Within DFT (r2SCAN), the terbium scandium nickel antimonide TbSc₂Ni₃Sb₃ (space group I-4m2) (remark: 4f levels left out) is found to have a calculated bandgap of 0.33 eV. SrHgO2 (space group R-3m) was studied in QSGW, where its calculated bandgap equals 5.89 eV. Within hybrid DFT (HSE06), TlGa4As3S2 (space group P-4m2) is found to have a calculated bandgap of 1.20 eV. the lanthanum copper iodide LaCuI₄ (space group I4₁/a) was studied in hybrid DFT (HSE06), where its calculated bandgap equals 2.92 eV. the barium silver oxide Ba₂Ag₂O₃ (space group C2/m) was studied in DFT (r2SCAN), where its calculated bandgap equals 2.14 eV. Within HSE06+D3, InOCl (space group P4/nmm) is found to have a calculated bandgap of 1.55 eV. the barium beryllium oxide BaBe₂O₃ (space group R-3m) was studied in hybrid DFT (HSE06), where its calculated bandgap equals 5.36 eV. SbAsSe₃ (space group P2₁/c) was studied in hybrid DFT (HSE06), where its calculated bandgap equals 1.76 eV. Ag2TeCl6 (space group P-31m) was studied in r2SCAN+rVV10, where its calculated bandgap equals 1.75 eV. the barium yttrium copper telluride BaYCuTe₃ (space group Cmcm) was studied in hybrid DFT (HSE06), where its calculated bandgap equals 1.16 eV. NbO₂Br (space group P2₁/m) was studied in HSE06 with spin-orbit coupling, where its calculated bandgap equals 2.74 eV. Rb2In2HfO6 (space group C2/m) was studied in hybrid DFT (HSE06), where its calculated bandgap equals 4.14 eV. the yttrium tungsten nitride YWN₃ (space group Cc) was studied in TASK, where its calculated bandgap equals 1.91 eV. Within DFT (r2SCAN), the rhodium tin boride Rh₆Sn₅B₂ (space group P-62m) is found to have a calculated bandgap of 0.00 eV. Within hybrid DFT (HSE06), the cadmium rhodium sulfide CdRh₂S₄ (space group Fd-3m) is found to have a calculated bandgap of 1.94 eV. Within DFT (r2SCAN), Co2Rh4AsP2 (space group I4mm) is found to have a calculated bandgap of 0.00 eV. Within DFT (r2SCAN), the Ac-Pd-Zn compound AcPd₂Zn₂ (space group I4/mmm) is found to have a calculated bandgap of 0.00 eV. Within r2SCAN+rVV10, the zirconium tin sulfide ZrSn₃S₆ (space group Pm) is found to have a calculated bandgap of 0.90 eV. Within HSE06+D3, the zirconium tin sulfide ZrSnS₄ (space group P2/m) is found to have a calculated bandgap of 0.59 eV. Within hybrid DFT (HSE06), the rubidium yttrium sulfide RbYS₂ (space group R-3m) is found to have a calculated bandgap of 3.30 eV. As measured, RbYS2 (R-3m) has a band gap of 4.04 eV (doped, band edge in photoluminescence excitation). Within an optimally tuned hybrid with spin-orbit coupling, the sodium calcium arsenide NaCaAs (space group Pnma) is found to have a calculated bandgap of 2.06 eV. the copper beryllium aluminum telluride CuBe₂AlTe₄ (space group I-42m) was studied in HSE06+D3, where its calculated bandgap equals 2.26 eV. CdF2 (space group P-3m1) was studied in hybrid DFT (HSE06), where its calculated bandgap equals 5.02 eV. In the lab, CdF2 (Fm-3m) shows a band gap of 8.0 eV (approximate). alpha-PtO₂ (space group P6₃mc) was studied in hybrid DFT (HSE06), where its calculated bandgap equals 3.09 eV. When PtO2 (P-3m1) is measured, the band gap is 1.3 eV (film, optical).